TaRhCo2 (P4/mmm)
functional: PBE
density of states within about 0.2 eV of the Fermi level: 0.906 states/eV per atom
mean Fermi velocity: 2.930 10⁵ m/s

PtNi3Cu2Al4 (P3m1), +1% biaxial strain in the (10-10) plane, other dimensions held
functional: PW91
density of states within about 0.2 eV of the Fermi level: 0.532 states/eV per atom
energy relative to the unstrained cell: 2.868 meV/atom
mean in-plane stress, positive in tension: 3.015 GPa

orthorhombic ZrTa₂WC₄ (Cmmm, orthorhombic), ε_biax = +3% in the (010) plane, all other strains zero
functional: PBE
mean distance to the nearest neighbour: 2.237 Å
shortest distance from C to its first shell of neighbours: 2.202 Å
longest distance from C to its first shell of neighbours: 2.369 Å

tetragonal Na₂Ge₂Cl₃Br₃ (P-4m2, tetragonal)
functional: PBEsol
density: 3.067 g/cm³
mean distance to the nearest neighbour: 2.817 Å
lattice constant a: 5.257 Å
lattice constant c: 10.53 Å
mean distance from the Na site to its 12 nearest neighbours: 3.720 Å

zinc-blende iron mononitride (F-43m, cubic), P = 6 GPa
functional: LDA
remark: doubtful
density of states within about 0.2 eV of the Fermi level: 0.618 states/eV per atom
mean Fermi velocity: 3.840 10⁵ m/s

tetragonal InSbTe₂ (I4/mcm, tetragonal)
functional: PBE
remark: doubtful
density of states within about 0.2 eV of the Fermi level: 0.359 states/eV per atom

cubic MgLu₂Al (Fm-3m, cubic)
functional: MACE-MPA-0 (machine-learned potential)
bulk modulus: 57 GPa

cubic Rb₄RuS₄ (P-43m, cubic)
functional: optB88-vdW
remark: doubtful: it includes the strain energy of another functional's geometry
formation energy: -1.03 eV per atom

WC-type tantalum monoarsenide, under biaxial strain of -3% in the (0001) plane
functional: rSCAN
density of states within about 0.2 eV of the Fermi level: 0.100 states/eV per atom
energy relative to the unstrained cell: 27.00 meV/atom
mean in-plane stress, positive in tension: -8.542 GPa

tetragonal ordered Sn₀.₅Ge₀.₅ (I-4m2, tetragonal), under biaxial strain of +0.8% in the (001) plane
functional: GFN1-xTB (tight binding)
energy relative to the unstrained cell: 0.875 meV/atom
mean in-plane stress, positive in tension: 0.542 GPa

monoclinic HgMg₅Te₆ (Cm, monoclinic)
functional: SCAN
remark: doubtful: it includes the strain energy of another functional's geometry
formation energy: -0.85 eV per atom

cubic FePb₂TaO₆ (Fm-3m, cubic)
functional: revPBE
remark: not the ground state
largest spin moment on one atom: 4.009 μB
measured: FePb2TaO6 (alloy, R3m): ordered moment = 3.08 μB (for Fe, 10 K, neutron powder diffraction)

hexagonal Ca₂AsBr (P-6m2, hexagonal)
functional: PBEsol
electron effective mass: 0.25 electron masses

monoclinic GST225 (Cm, monoclinic)
functional: PBEsol
shortest distance from Te to its first shell of neighbours: 2.741 Å
longest distance from Te to its first shell of neighbours: 3.212 Å

ordered GeS₀.₅Se₀.₅, free-standing 2D crystal, uniaxial Δa/a0 = +4%, with a the shortest lattice vector
functional: LAK
calculated smallest direct gap: 1.309 eV

cubic CoPt (Pm-3m, cubic)
functional: LDA
density of states within about 0.2 eV of the Fermi level: 1.886 states/eV per atom
mean Fermi velocity: 2.299 10⁵ m/s
spin polarisation near the Fermi level: -66.41 %
largest spin moment on one atom: 1.735 μB
measured: CoPt (P4/mmm): ordered moment = 1.7 μB (for Co, on a powder)

hexagonal TaCrC₂ (P-6m2, hexagonal)
functional: PBE
lattice constant a: 3.576 Å
lattice constant c: 4.221 Å
density: 9.126 g/cm³
mean distance to the nearest neighbour: 2.065 Å
shortest distance from Ta to its first shell of neighbours: 2.065 Å
longest distance from Ta to its first shell of neighbours: 2.111 Å

Ni7Ge2Si2 (P3m1)
functional: PET-OMat-S (machine-learned potential)
remark: without LO-TO splitting
highest zone-center phonon: 384 cm⁻¹

hexagonal In₂SbCl (P-6m2, hexagonal)
functional: LDA
density of states within about 0.2 eV of the Fermi level: 0.299 states/eV per atom

CdCu3O4 (Pm)
functional: PET-OMat-S (machine-learned potential)
volume: 12.5 Å³ per atom

monoclinic ordered W₀.₅Mo₀.₅O₃ (Pm, monoclinic), uniaxially strained by -2.4% along [010]
functional: rVV10
remark: without LO-TO splitting
highest zone-center phonon: 1003 cm⁻¹

tetragonal Pb₂HfTiO₆ (P4mm, tetragonal)
functional: mBJ
hole mass (harmonic mean over directions): 0.657 m_e

trigonal SnSi₃C₂Ge₂ (P3m1, trigonal)
functional: PBEsol
density of states within about 0.2 eV of the Fermi level: 0.218 states/eV per atom

NaCl-type strontium monosulfide
functional: PBEsol+D3(BJ)
volume: 25.6 Å³ per atom
measured: volume = 27.14 Å³/atom (diffraction)